Simulation summary

SrPbTiSnO6 (space group R3m), +1.5% axial strain in the [0001] direction by DFT-PBE => calculated Eg (direct) 2.845 eV
Ag3PO4 (silver orthophosphate) (space group C2/c), (010) plane strained biaxially by +2% by PET-OMat-S (machine-learned potential) => volume per atom 15 Å^3/atom [experiment: unstrained Ag3PO4 (P-43n): volume = 13.68 Å³/atom (diffraction)]
γ′-Fe4C, +1.5% axial strain in the [111] direction by DFT-PBE => magnetic moment per atom 1.6 μB/atom
ordered MgS0.5Se0.5 (space group P3m1) by DFT-PBE (remark: doubtful: it includes the strain energy of another functional's geometry) => formation energy -1.3 eV atom⁻¹
CdV2P4O14 (space group P-1) by PBE+U => magnetic moment per atom 0.2 μB/atom
half-Heusler TiCoAs (space group F-43m) by DFT (LDA) => electron effective mass 1.02 m₀
intermetallic Ir3AgCu4Al8 (space group Cm) by PET-OMAD-S (machine-learned potential) => formation energy -0.3 eV atom⁻¹
tungsten rhenium telluride (WReTe4) (space group P-6m2) by DFT-r2SCAN (remark: doubtful: it includes the strain energy of another functional's geometry) => formation energy 0.0 eV atom⁻¹
TiCl4 (titanium(IV) chloride) (space group P2/c), at the lattice parameters of HfCl4 by r2SCAN+D3(BJ) (remark: doubtful) => mh* (harmonic average over directions) 2.228 m₀
B2 TiAl (space group Pm-3m) by TPSS => calculated electronic band gap 0.0 eV [experiment: TiAl (phase not stated): band gap = 0 eV (metallic, no gap)]
SnHfSiO6 (space group P2), (001) plane strained biaxially by -1% by HSE06@PBE => calculated electronic band gap 5.2 eV
cesium molybdenum sodium fluoride (Cs2MoNaF6) (space group Fm-3m) by DFT-r2SCAN => calculated electronic band gap 3.0 eV